Calculated properties

## Sn2HfTiO6 (Amm2), -2.4% uniaxial strain along [001]
LAK results
reciprocal of the direction-averaged inverse hole effective mass: 0.506 m₀

## monoclinic MoVSn₂Se₈ (Pm, #6), (001)-plane biaxial strain: +0.8%
rev-vdW-DF2 results
computed band gap: 0.00 eV

## TlSbPBr (R3m)
PBEsol results
unit-cell parameter a: 3.972 Å
c-axis length: 24.11 Å
ρ: 6.609 g/cm³
average nearest-neighbour interatomic distance: 2.876 Å
minimum first-shell coordination distance d_min of Tl: 3.091 Å
longest Tl–X distance (X = first-shell neighbor): 3.177 Å

## orthorhombic VCoSi (Pnma, #62), (100)-plane biaxial strain: -1%
RPBE results
DOS near EF (about ±0.4 eV): 0.757 states/eV per atom

## TaN (P63/mmc)
LDA results
polycrystalline longitudinal elastic wave velocity vl: 6.588 km s⁻¹
isotropic aggregate VS: 3.823 km s⁻¹
Debye temperature ΘD from the average sound velocity: 578.7 K

## Fe2Ni2N (P4/mmm), -2.4% biaxial strain in the (001) plane
PBE results
ε⊥ (normal to the (001) plane): 1.690 %

## Na3OCl (Pm-3m)
r2SCAN results
εs: 14.8

## cubic NaLaTi₂O₆ (Fm3̄m, #225), 3 GPa
SevenNet-0 (machine-learned potential) results
volume: 11.7 Å³ per atom

## hexagonal KMnZn₃F₉ (P6̄c2, #188)
PBE+U results
volume: 18.6 Å³ per atom

## trigonal Cu₂BiMn₃O₈ (P31c, #159)
PBE+U results
volume: 12.4 Å³ per atom

## HfPtS₂Se₂, freestanding sheet, biaxial strain ε∥ = +1.6%
LDA results
remark: doubtful
E_vac − E_VBM: 6.08 eV

## Mo2CrN3 (Cmc21), +2.4% biaxial strain in the (001) plane, other dimensions held
PET-OMat-S (machine-learned potential) results
E(ε) − E(0): 17.10 meV atom⁻¹
direction-averaged in-plane stress σip (positive for tension): 10.97 GPa

## LaYSc2O6 (P4/mmm)
RPBE results
remark: doubtful: it includes the strain energy of another functional's geometry
ΔHf: -3.14 eV atom⁻¹

## chalcopyrite MgSiN₂
revPBE results
total-energy difference E − E_Pna21: 29.95 meV atom⁻¹

## cubic SrHfO₃ (Pm3̄m, #221)
PBE results
ν (Hill average): 0.246
polycrystalline longitudinal elastic wave velocity vl: 6.351 km s⁻¹
isotropic aggregate VS: 3.685 km s⁻¹
Debye temperature ΘD from the average sound velocity: 503.1 K
lab value: SrHfO3 (orthorhombic perovskite, Pnma): longitudinal speed of sound 6118 m/s (ceramic, 298 K, 91% dense, ultrasonic pulse-echo), transverse speed of sound 3531 m/s (ceramic, 298 K, 91% dense, ultrasonic pulse-echo), Debye temperature 490 K (ceramic, from elastic constants, 91% dense, ultrasonic pulse-echo)

## TiC (P3m1)
PW91 results
DOS near EF (about ±0.2 eV): 0.561 states/eV per atom

## rhombohedral KNbO3 (R3m)
GW (G0W0@LDA) results
computed Eg (direct): 4.536 eV

## orthorhombic Fe₃NiB₄ (Imm2, #44), (010)-plane biaxial strain: +1.2%
PBEsol results
volume: 7.9 Å³ per atom

## CsCl-type FeSi
MACE-MPA-0 (machine-learned potential) results
G_VRH: 161.0 GPa
Young's modulus E in the Hill approximation: 418.5 GPa
total-energy difference E − E_P213: -11.31 meV atom⁻¹
ν (Hill average): 0.300
polycrystalline longitudinal elastic wave velocity vl: 9.063 km s⁻¹
isotropic aggregate VS: 4.846 km s⁻¹
lab value: FeSi (P213): shear modulus 116.5 GPa (ultrasonic interferometry with synchrotron X-rays), Young's modulus 310 GPa

## trigonal HfZrNbN₃ (P3̄m1, #164), P3̄m1 ordered phase, 0% dissimilar pairs
PET-OMat-S (machine-learned potential) results
energy difference ΔE with respect to the P3m1 ordered configuration: 17.65 meV atom⁻¹

## Li2TiWO6 (R3), -1.5% uniaxial strain along [0001]
PBE results
unit-cell parameter a: 5.129 Å
c-axis length: 13.51 Å
ρ: 5.529 g/cm³
average nearest-neighbour interatomic distance: 1.892 Å
minimum first-shell coordination distance d_min of Li: 2.052 Å
longest Li–X distance (X = first-shell neighbor): 2.276 Å

## rhombohedral CdCuO₂ (R3m, #160)
PBE results
volume: 14.2 Å³ per atom

## orthorhombic Cd₃SeTe₂ (Imm2, #44), (010)-plane biaxial strain: +0.75%
r2SCAN+rVV10 results
volume: 32.8 Å³ per atom

## gamma-TiAl (P4/mmm), at 6 GPa
PBEsol results
remark: without LO-TO splitting
ω_max(Γ): 340 cm⁻¹

## monoclinic HfZr₆CN₆ (Cm, #8), under biaxial strain of +1.5% in the (100) plane, other dimensions fixed
LDA results
remark: doubtful
E(ε) − E(0): 10.65 meV atom⁻¹

## monoclinic Pt₃S₂Se₄ (Cm, #8)
LDA results
remark: doubtful
DOS near EF (about ±0.2 eV): 0.195 states/eV per atom

## trigonal In₄Al₂N₅P (P3m1, #156)
MACE-MPA-0 (machine-learned potential) results
elastic stiffness constant C44: 42.18 GPa
ν (Hill average): 0.318
empirical-model Hv: 7.040 GPa
polycrystalline longitudinal elastic wave velocity vl: 5.684 km s⁻¹
isotropic aggregate VS: 2.936 km s⁻¹
Debye temperature ΘD from the average sound velocity: 390.7 K

## Ta2NbWO8 (C2/m), Immm order
PBE results
volume: 11.8 Å³ per atom

## SnSi4Ge5 (Imm2)
GFN1-xTB (tight binding) results
remark: doubtful: the gap is so narrow that the bands may be crossed or inverted
computed band gap: 0.14 eV

## B2 NiAl (Pm-3m)
PBE results
volume: 12.1 Å³ per atom
lab value: volume 11.96 Å³/atom (diffraction)

## hexagonal GaTe (P6₃/mmc, #194)
r2SCAN+rVV10 results
volume: 30.4 Å³ per atom
lab value: GaTe (C2/m): volume 29.94 Å³/atom (diffraction)

## Bi2Te3 (R-3m)
PBE0 results
computed Eg (direct): 1.063 eV
lab value: smallest direct gap 0.18 eV